r2SCAN+SOC run on La₂Ti₂HfZrPt₄ (C222, no. 21) finished: computed band gap = 0.00 eV
HSE06 run on Pb4Hg4S7Se (P3m1) finished: computed band gap = 0.64 eV
HSE06 run on indium gallium aluminum nitride (InGa₃Al₂N₆) (C222, no. 21), -3% biaxial strain in the (001) plane, other dimensions held finished: computed band gap = 3.40 eV
PBEsol run on ZnIn2SnP4 (Pmm2) finished: computed band gap = 0.31 eV
r2SCAN run on calcium magnesium selenide (Ca₂MgSe₃) (Immm, no. 71) finished: computed band gap = 2.76 eV
evGW0@PBEsol run on HfGeN₂O (Cc, no. 9) finished: computed band gap = 5.03 eV
HISS run on Nb₂CrFe₃ intermetallic (P6₃/mmc, no. 194), +2.4% uniaxial strain along [0001] finished: computed band gap = 0.00 eV
r2SCANh run on Mg2CdS2Te (Cmc21), +1.5% biaxial strain in the (001) plane finished: computed band gap = 3.15 eV
r2SCAN+D3(BJ)-ATM run on C20Cl14N4 (P-1), at 3 GPa finished: computed band gap = 1.31 eV
HSE06+D3(BJ) run on GeP (P-3m1, no. 164) finished: computed band gap = 0.00 eV; vs expt.: GeP (C2/m): band gap 0.9 eV
HSE06 run on sodium thallium gallium nitride (Na₃Tl₃Ga₂N₆) (P-6, no. 174) finished: computed band gap = 0.00 eV
MGGAC run on AcFeO₆Br (P312, no. 149) finished: computed band gap = 0.00 eV
HSE06 run on zirconium niobium selenide (ZrNbSe₄) (P2/m, no. 10), +1.5% uniaxial strain along [001] finished: computed band gap = 0.00 eV
evGW0@r2SCAN run on rubidium copper silver selenide (RbCuAg₂Se₂) (C2/m, no. 12) finished: computed band gap = 2.80 eV
HSE06 run on thorium rhodium arsenide (ThRhAs) (F-43m, no. 216), on the lattice of ThRhSb finished: computed band gap = 0.76 eV
WC run on Pb₂CGe (R3m, no. 160) finished: computed band gap = 0.00 eV